Na<sub>2</sub>PtSe<sub>2</sub> (space group Cmc2<sub>1</sub>, no. 36) by DFT (PBEsol) (remark: without LO-TO splitting) => highest zone-center phonon frequency 225 cm-1
SiS<sub>2</sub> (space group Pna2<sub>1</sub>, no. 33), biaxially strained by -0.75% in the (001) plane by r2SCAN meta-GGA => computed band gap 3.52 eV
Ag<sub>2</sub>CaSrCl<sub>6</sub> (space group R3, no. 146) by DFT-LDA => formation energy -1.77 eV/atom
NiAl<sub>3</sub> (space group Pmmm, no. 47) by DFT-LDA (remark: doubtful) => mean Fermi velocity 7.492 10⁵ m/s
Mg<sub>4</sub>Zn<sub>4</sub>S<sub>5</sub>Se<sub>3</sub> (space group R3m, no. 160) by DFT (PBEsol) => volume 22.0 Å³/atom
MgLaScIn (space group F-43m, no. 216) by r2SCAN+rVV10 => density of states within about 0.2 eV of the Fermi level 0.713 states/eV per atom, mean Fermi velocity 2.927 10⁵ m/s
FeSi (space group Pm-3m, no. 221), biaxially strained by +3% in the (001) plane by DFT (PBEsol) (remark: without LO-TO splitting) => highest zone-center phonon frequency 290 cm-1; vs expt.: unstrained FeSi (cubic B20, P213): highest zone-centre phonon 454 cm⁻¹ (single crystal, 4 K, far-infrared reflectivity)
Ga<sub>3</sub>InNAs<sub>3</sub> (space group Pmm2, no. 25) by PET-OMat-S (machine-learned potential) => formation energy -0.12 eV/atom
CdGa4P4Se (space group R3m), -1% uniaxial strain along [0001] by r2SCAN meta-GGA => static dielectric constant 11.4
Sc<sub>4</sub>GaAs<sub>5</sub> (space group Imm2, no. 44) by DFT (PBEsol) (remark: doubtful) => mean electronic relative permittivity 9.817, long-wavelength refractive index (mean over directions) 3.133
RbInO<sub>2</sub> (space group R-3m, no. 166), +3% uniaxial deformation along [0001], cell otherwise fixed by HSE06 hybrid DFT => computed smallest direct gap 3.572 eV
NiAlP (space group F-43m) by r2SCAN meta-GGA => lattice constant a 5.431 Å, density 4.838 g/cm³, mean distance to the nearest neighbour 2.352 Å
Cu<sub>2</sub>ZnI<sub>4</sub> (space group I-42m, no. 121), uniaxial strain ∥ [100]: +2% by HSE06 hybrid DFT => computed smallest direct gap 3.086 eV; vs expt.: Cu2ZnI4 (I-42m): band gap 3.1 eV (film, optical absorption)
Ti<sub>2</sub>TaGe<sub>2</sub>Si<sub>4</sub> (space group C222, no. 21) by HSE06 hybrid DFT => computed band gap 0.00 eV
Li<sub>2</sub>PbTe<sub>3</sub> (space group Imm2, no. 44) by r2SCAN meta-GGA => volume 33.7 Å³/atom
SrCaPt<sub>2</sub>Ga (space group Imm2, no. 44), -1.5% equibiaxial strain in (010), other strain components zero by HSEsol => density of states within about 0.2 eV of the Fermi level 0.274 states/eV per atom, energy relative to the unstrained cell 5.954 meV/atom, mean in-plane stress, positive in tension -2.994 GPa
ScPdAg (space group Cmcm, no. 63), +4.5% shear deformation between [010] and [100] by PET-MAD-S 1.6 (machine-learned potential) => lowest optical phonon at the zone centre (negative if imaginary) 59.20 cm⁻¹
TiSiC<sub>2</sub> (space group Pmn2<sub>1</sub>, no. 31) by r2SCAN meta-GGA => mean electron effective mass 0.56 m_e
V<sub>2</sub>MnFeRu<sub>4</sub> (space group I4/mmm, no. 139) by r2SCAN meta-GGA => formation energy -0.22 eV/atom
BaPdO<sub>3</sub> (space group P6<sub>3</sub>mc, no. 186) by DFT (PBEsol) (remark: without LO-TO splitting) => highest zone-center phonon frequency 602 cm-1
V4SnB2Se (space group P-6m2) by DFT (PBEsol) => phonon-limited resistivity at 300 K 28.6 μΩ cm
HfMnGa (space group I4mm, no. 107) by DFT-LDA => formation energy -0.27 eV/atom
Nb<sub>4</sub>ZnGeC<sub>2</sub> (space group P-6m2, no. 187) by r2SCAN meta-GGA => phonon-limited resistivity at 300 K 83.8 μΩ cm
BiSbS2O6F2 (space group Pm) by r2SCAN meta-GGA (remark: doubtful: the cell and its end members may not have kept one structure) => energy of mixing from BiSO3F and SbSO3F in the P21/m structure 5.449 meV/atom